Calculated properties

Calculations on Hf3 Sc1 Ta2 [P-62m, #189] with r2SCAN yield a calculated bandgap energy of 0.0 eV.
With OFR2, we obtain for Pd5Cu [P4/mmm] a V/N of 14 Å³ per atom.
Calculations on As1 Pd1 Sb1 [Pmn2_1, #31] (+1.6% biaxial strain in the (001) plane, other dimensions held) with r2SCAN yield an electronic density of states near the Fermi level (within about 0.2 eV) of 0.376 states/eV per atom, an energy difference ΔE with respect to the unstrained lattice of 7.759 meV per atom and an average in-plane stress (σ_xx + σ_yy)/2 (tensile > 0) of 3.518 GPa.
Calculations on As2 Nb5 P4 Ta1 [Imm2, #44] (-3% biaxial strain in the (001) plane) with PET-OMAD-S (machine-learned potential) yield a V/N of 16 Å³ per atom.
Calculations on Ca3 Cd1 O4 [Pmmm, #47] with M06 yield a calculated bandgap energy of 4.3 eV.
Calculations on P2 Y1 Zr1 [P4/mmm, #123] with LDA yield a formation energy per atom of -1.6 eV atom⁻¹.
With HSE06, we obtain for Al1 In3 P3 Sb1 [Pmm2, #25] a calculated minimum direct energy gap of 1.202 eV.
With PET-MAD-S 1.6 (machine-learned potential), we obtain for Al4 As2 N1 P1 [P3m1, #156] a formation energy per atom of -0.6 eV atom⁻¹.
With HSE06+D3(BJ), we obtain for SiS [Cmc21] a calculated bandgap energy of 0.7 eV.
Experimentally, unstrained GeO2 (P42/mnm) has a static permittivity of 14.5 (single crystal, in the basal plane, infrared reflectance). With r²SCAN+D3(BJ), we obtain for rutile GeO2 [P42/mnm] (-1% uniaxial strain along [110]) a low-frequency dielectric constant of 12.
With EAM (force field), we obtain for Co9 Cu2 Pd1 [Immm, #71] a polycrystalline shear wave velocity of 2.478 km/s and a Debye characteristic temperature from elastic data of 366.0 K.
With PET-OMAD-S (machine-learned potential), we obtain for rock salt ZrC (+3% biaxial strain in the (110) plane, other dimensions held) an energy difference ΔE with respect to the unstrained lattice of 37.44 meV per atom and an average in-plane stress (σ_xx + σ_yy)/2 (tensile > 0) of 13.90 GPa.
With HISS, we obtain for Hf3 In1 N1 [Pm-3m, #221] a V/N of 18 Å³ per atom.
With r²SCAN+SOC, we obtain for Al3 Ga1 P3 Sb1 [Cm, #8] a formation energy per atom of -0.5 eV atom⁻¹.
With PBEsol, we obtain for Ga1 In1 N8 Sc6 [R3m, #160] a formation energy per atom of -1.5 eV atom⁻¹.
With r²SCAN+D3(BJ), we obtain for S4 Sn1 Ti1 [P3m1, #156] (-3% biaxial strain in the (0001) plane) a strain perpendicular to the (0001) plane of 1.625 %.